Crystal, Symmetry, System, measured, Method, Calculated E_gap [eV]
zinc-blende AlN, -, -, band gap 5.34 eV (zincblende), PW91, 3.35
TiSn3O8, P3m1, -, -, HSE06 hybrid DFT, 4.16
wurtzite HgTe, -, "(10-10) slab, thickness t = 4.0 Å", "bulk HgTe (F-43m): band gap 0 eV (a semimetal, at an unstated temperature)", DFT (PBEsol), 1.01
rock-salt ScN, -, "(001) slab, thickness t = 6.8 Å", bulk ScN (Fm-3m): band gap 0.9 eV, r2SCAN meta-GGA, 0.57